First-principles data

marcasite-type ruthenium diarsenide [Pnnm] by HSE06 → theoretical lowest direct band-gap energy E_dir 1.420 eV
NaCl-type calcium telluride by PBEsol0 → theoretical lowest direct band-gap energy E_dir 4.148 eV
antifluorite sodium sulphide, (001) in-plane biaxial strain of +1% by HSE06@PBE → theoretical lowest direct band-gap energy E_dir 3.427 eV
sphalerite (zinc sulphide), uniaxial strain ε = -1.6% along [111] by HSE06 → theoretical lowest direct band-gap energy E_dir 3.431 eV [measured: unstrained ZnS (F-43m): band gap = 3.7 eV (295 K, optical transmission)]
α-Zr2N2S by B3LYP → theoretical lowest direct band-gap energy E_dir 3.098 eV
LiI [Fm-3m], +0.75% biaxial strain in the (001) plane by PBE+D3 → theoretical lowest direct band-gap energy E_dir 4.306 eV [measured: unstrained LiI (rock salt, Fm-3m): band gap = 6.1 eV (mostly low-temperature values)]
hexagonal GaInO3, [0001] axis strained by +1.6%, remaining dimensions unchanged by HSE06@PBE → theoretical lowest direct band-gap energy E_dir 3.222 eV [measured: unstrained GaInO3 (β-Ga2O3 type, C2/m): band gap = 3.3 eV (approximate)]
rock-salt CaS [Fm-3m], at 4 GPa by GW (G0W0 from PBE) → theoretical lowest direct band-gap energy E_dir 4.860 eV [measured: CaS (NaCl type, Fm-3m) at ambient pressure: smallest direct gap = 5.34 eV (single crystal, 2 K, direct gap at X point)]
CuLi2Sb [F-43m], uniaxial strain ε = -2% along [111] by GW (G0W0 from PBE) → theoretical lowest direct band-gap energy E_dir 1.432 eV
GeSi3 [P-4m2] by r2SCAN → theoretical lowest direct band-gap energy E_dir 0.853 eV
AlGaBAs3 [P3m1], (11-20) in-plane biaxial strain of +1% by GW (G0W0 from PBE) → theoretical lowest direct band-gap energy E_dir 0.765 eV
half-Heusler ScNiBi [F-43m] by HSE06 → theoretical lowest direct band-gap energy E_dir 1.389 eV
ZnO [F-43m], -4.5% uniaxial strain along [111], other dimensions held by PBE0 → theoretical lowest direct band-gap energy E_dir 3.144 eV [measured: unstrained ZnO (zinc blende, F-43m): band gap = 3.27 eV]
A-lanthana, under 5 GPa by PBEsol+D3(BJ) → theoretical lowest direct band-gap energy E_dir 3.850 eV [measured: La2O3 (C-form, Ia-3): optical gap = 5.6 eV (film, onset of strong absorption, UV absorption edge)]
rock-salt strontium selenide by TPSS → theoretical lowest direct band-gap energy E_dir 2.887 eV [measured: smallest direct gap = 4.47 eV (single crystal, optical spectra)]
Mg2CaAs2 [P-3m1], (0001) biaxial strain, ε_∥ = +1.5%, ε_⊥ = 0 by HSE06@PBE → theoretical lowest direct band-gap energy E_dir 2.176 eV
MgO [Fm-3m], -1% biaxial strain in the (001) plane by HSE06 → theoretical lowest direct band-gap energy E_dir 6.544 eV [measured: unstrained MgO (rock-salt, Fm-3m): band gap = 7.8 eV (approximate)]
antifluorite Na2Se [Fm-3m] by PBE0@PBE → theoretical lowest direct band-gap energy E_dir 3.619 eV
GaBP2 [R3m] by PBE0@PBE → theoretical lowest direct band-gap energy E_dir 2.749 eV
magnesium cyanamide (MgCN2) [R-3m], (0001) in-plane biaxial strain of +1.2% by HSE06@PBE → theoretical lowest direct band-gap energy E_dir 5.757 eV
GaBAs2 [P-4m2], uniaxial strain ε = -2.4% along [110] by PBEsol (remark: doubtful: the gap is so narrow that the bands may be crossed or inverted) → theoretical lowest direct band-gap energy E_dir 0.478 eV
sodium hexafluoroantimonate (NaSbF6) [Fm-3m] by PBE0@PBE → theoretical lowest direct band-gap energy E_dir 8.508 eV
zinc-blende cadmium selenide, (111) in-plane biaxial strain of +1.6% by PBE0@PBE → theoretical lowest direct band-gap energy E_dir 1.931 eV [measured: unstrained CdSe (zincblende, F-43m): band gap = 1.67 eV]
half-Heusler NiScSb, (001) in-plane biaxial strain of +0.75% by PBEsol → theoretical lowest direct band-gap energy E_dir 1.277 eV